tetragonal tin(IV) sulfide [P4₂/nmc, tetragonal]
functional: HSE06+D3(BJ)
calculated minimum vertical band gap: 2.147 eV
observed: SnS2 (CdI2 type (C6), P-3m1): smallest direct gap = 2.88 eV (direct transition, optical absorption)

tetragonal Hf₂Au₃Li [P4mm, tetragonal]
functional: AM05
remark: doubtful: it includes the strain energy of another functional's geometry
ΔHf: -0.41 eV per atom

AuPdIn [C2/m]
functional: LDA
remark: doubtful: it includes the strain energy of another functional's geometry
ΔHf: -0.34 eV per atom

β-arsenic(III) telluride, +1.6% biaxial strain in (0001), no Poisson relaxation
functional: PET-OMAD-S+D3(BJ) (machine-learned potential)
remark: without LO-TO splitting
top zone-centre optical mode: 189 cm-1
observed: unstrained As2Te3 (R-3m): highest zone-centre phonon = 198.3 cm⁻¹ (powder, 295 K, Raman scattering)

tetragonal Mg₂ZrLi [P4/mmm, tetragonal]
functional: HSE12
calculated electronic band gap: 0.00 eV

rhombohedral ordered SnSe₀.₇₅Te₀.₂₅ [R3̄m, rhombohedral], ε_biax = +1.5% in the (0001) plane
functional: HSE06
calculated electronic band gap: 0.00 eV

cubic LaAu₂Cd [Fm3̄m, cubic]
functional: r2SCAN+SOC
DOS within ~0.2 eV of EF: 0.653 states/eV per atom

orthorhombic ordered AlP₀.₆As₀.₄ [Imm2, orthorhombic]
functional: PET-OMAD-S (machine-learned potential)
volume: 21.4 Å³ per atom